| Compound | Space group | Case | measured | Method | Computed bandgap [eV] |
|---|---|---|---|---|---|
| MgBiSbF12 | No. 1 | ε_biax = +3% in the (001) plane | - | rVV10 | 2.40 |
| rubidium hexabromotellurate (Rb2TeBr6) | No. 87 | - | Rb2TeBr6 (Fm-3m): optical gap = 2.07 eV (powder, UV-visible absorption edge) | GLLB-SC | 3.52 |
| RbK2CuSe2 | No. 139 | - | - | LDA | 1.32 |
| SiCN2 | No. 31 | ε_biax = +1% in the (001) plane | - | mTASK | 2.50 |
| BaGeAs | No. 187 | - | - | WC | 0.00 |
| Ta3RuN4 | No. 164 | in the Mo3RuN4 lattice | - | HSE06 | 0.00 |
| ordered Hf0.5Ti0.5O2 | No. 109 | [001] axis strained by +3.6%, remaining dimensions unchanged | Hf0.5Ti0.5O2 (orthorhombic, Pbcn): optical gap = 3.42 eV (film, annealed, indirect allowed transition, XPS Hf:Ti 0.38:0.62, optical absorption) | LMBJ | 3.42 |
| Gd3ScS | No. 221 | - | - | TM | 0.00 |